At the DFT-PBEsol level, WMo2 [P-3m1, no. 164] shows an average DOS within approximately ±0.2 eV of the Fermi level of 0.554 states/eV per atom and an average electron speed at the Fermi level of 7.655 10⁵ m/s. According to HSE06@PBE, LiAgGeO3 [Pmm2, no. 25] (-1% uniaxial deformation along [001]) has a theoretical band gap of 1.9 eV. At the DFT-PBE level, Mg4MnO5 [R-3m, no. 166] shows a conduction-band effective mass of 1.65 m_0. According to DFT-PBEsol, ScInSi2O7 [C2, no. 5] (ε_biax = +2% in the (001) plane) has a mean atomic volume of 12 Å³/atom. In the lab, InP (F-43m) shows a shear modulus of 34.3 GPa (isotropic average of measured elastic constants) and a Young's modulus of 89 GPa. According to DFT-PBE, InP [P-6m2, no. 187] has an average DOS within approximately ±0.2 eV of the Fermi level of 0.486 states/eV per atom, an average electron speed at the Fermi level of 8.331 10⁵ m/s, a Voigt–Reuss–Hill shear modulus of 21.00 GPa, a VRH Young's modulus of 56.69 GPa and an E − EWZ of 406.1 meV atom⁻¹. According to DFT (LDA), Sc3YIn2B3N9 [P31m, no. 157] has a theoretical band gap of 1.9 eV. According to WC, HfSi4C5 [R3m] has a conduction-band effective mass of 0.95 m_0. According to DFT-r2SCAN, AgMoO3 [Pm-3m] (on the lattice of AgNbO3) (remark: doubtful) has an average DOS within approximately ±0.2 eV of the Fermi level of 0.248 states/eV per atom and a spin polarisation near the Fermi level of 10.61 %. According to DFT-r2SCAN, Co4Pt2TiNiAl8 [Imm2] (+3% biaxial strain in the (001) plane) has an average DOS within approximately ±0.4 eV of the Fermi level of 0.481 states/eV per atom, a strain-induced change in total energy of 18.09 meV atom⁻¹ and an average in-plane normal stress (+ tensile, − compressive) of 7.178 GPa. In experiments on Ru (P63/mmc), the volume is 13.55 Å³/atom (diffraction). According to DFT-PBE, hcp Ru [P63/mmc, no. 194] has a mean atomic volume of 14 Å³/atom. At the DFT (LDA) level, TlInN2 [Cm, no. 8] (remark: without LO-TO splitting) shows a maximum zone-center phonon frequency (no LO-TO splitting) of 565 1/cm. At the DFT-PBE level, ceria (CeO2) [Fm-3m, no. 225] ([111] axis strained by +4.5%, remaining dimensions unchanged) shows a mean NN distance of 2.377 Å, a shortest O nearest-neighbour distance of 2.377 Å and a distance from oxygen to the furthest atom in its first coordination sphere of 2.476 Å. According to DFT-PBE, Sr2SnTiO6 [Fm-3m, no. 225] (remark: doubtful: it includes the strain energy of another functional's geometry) has a total energy with respect to the P4/mmm structure of -8.98 meV atom⁻¹. According to DFT-PBE, MoGeSi [I4mm, no. 107] (+4.5% uniaxial deformation along [110]) has a mean atomic volume of 15 Å³/atom. At the DFT-PBEsol level, CdMnSe2 [Cm, no. 8] (ε_biax = -1.6% in the (010) plane) shows a magnetization M of 0.0 Bohr magnetons per atom. According to DFT-PBEsol, SbTe4 [P4/mcc, no. 124] (ε_biax = +0.8% in the (001) plane) has an average in-plane normal stress (+ tensile, − compressive) of 1.053 GPa.